| Crystal | Space group | System | Method | Remark | Result | expt. |
|---|---|---|---|---|---|---|
| In2Te2S | R3m | - | r²SCAN+rVV10 | - | E_form -0.5 eV/atom | - |
| wurtz-stannite Cu₂MgSiSe₄ | - | - | r²SCAN+rVV10 | - | magnetization M 0.0 μB per atom | - |
| NiTi₂(PO₄)₃ | R3̄c, No. 167 | - | r²SCAN+U | the magnetic order is undecided | maximum local moment m_max 1.77 Bohr magnetons; magnetization 0.16 T; E(lowest non-FM order) − E(FM) 0.0 meV per magnetic atom | - |
| CdZnSe₂ | P4̄m2, No. 115 | temperature: 300, grain: 20, mass of: Se, mass: 32.1 | Boltzmann equation in r²SCAN, with Se's mass set to 32.1 | - | share of κ_lat due to interband phonon tunnelling at 300 K (r2SCAN, Boltzmann equation, mass substitution on one element) 0.58 %; relative weight of four-phonon processes in the scattering of heat-conducting phonons at 300 K after changing the mass of one atomic species (r2SCAN Boltzmann transport) 29.0 %; κ-weighted median phonon MFP at 300 K with mass substitution on one element (Boltzmann transport, r2SCAN meta-GGA) 144.4 nm; r2SCAN phonon thermal conductivity in the a direction at 300 K from Boltzmann transport theory with one element's mass artificially altered 11.01 W m-1 K-1; b-axis lattice thermal conductivity at 300 K (BTE, r2SCAN) with the atomic mass of one element changed 11.01 W m-1 K-1; c-axis lattice thermal conductivity at 300 K from the Boltzmann transport equation in r2SCAN with the atomic mass of one element altered 9.88 W m-1 K-1 | - |
| SrZn₂As₂ | P3̄m1, No. 164 | - | Boltzmann equation in r²SCAN+rVV10 | - | max-to-min anisotropy ratio of the phonon thermal conductivity at 300 K from r²SCAN BTE calculations 1.74; worst-direction phonon thermal conductivity kph at 300 K (Boltzmann transport, r2SCAN) 3.78 W m-1 K-1; average frequency-normalised phonon broadening at 300 K from r2SCAN including dispersion interactions 1.9 %; orientation-averaged phonon thermal conductivity at 300 K from r²SCAN Boltzmann transport calculations 5.64 W m-1 K-1 | - |
| Y₂MnFeO₆(211) surface | P2₁/c, No. 14 | - | DFT-r2SCAN | - | surface energy per unit area 1.3 J m-2 | - |
| K₃TbF₆ | P2₁/c, No. 14 | - | DFT-HSE06 | - | frequency of the highest optical mode at Γ calculated with the HSE06 hybrid functional, neglecting LO–TO splitting 464 cm^-1; absolute Raman efficiency of the dominant line above 50 cm⁻¹ at the HSE06 level 4.7 10⁻⁹ per cm and steradian; HSE06 differential Raman cross section per unit volume summed over all non-LO lines above 50 cm⁻¹ 21.7 10⁻⁹ per cm and steradian; area of the dominant Raman line normalised to that of the whole spectrum, from the HSE06 hybrid functional 22 % | - |
| phenacite-type Li₂MoO₄ | - | - | harmonic phonons in HSE06 (as a correction to r²SCAN's) | - | 1D u_rms (O, 298 K, HSE06) 0.119 Å; phonon band centre ωav of O at the HSE06 level 448 cm^-1 | - |
| Cd2MnSnO6 | R3 | - | r²SCAN, with HSE06's ε∞ | - | static k value 14 | - |
| YPd3Se4 | Pm-3n | - | DFT-r2SCAN | - | E_form -0.9 eV/atom | - |
| scheelite-type ZrGeO₄ | - | - | r²SCAN+rVV10 | - | cell volume per atom 10 Å³ per atom | volume 10.41 Å³/atom (diffraction) |
| Li₂CdI₄ | I4̄2m, No. 121 | - | an optimally tuned hybrid (PBE-based, with a spin-orbit correction) | - | calculated energy difference ΔEg between the smallest direct and fundamental band gaps using the optimally tuned (OT) hybrid 0.00 eV | - |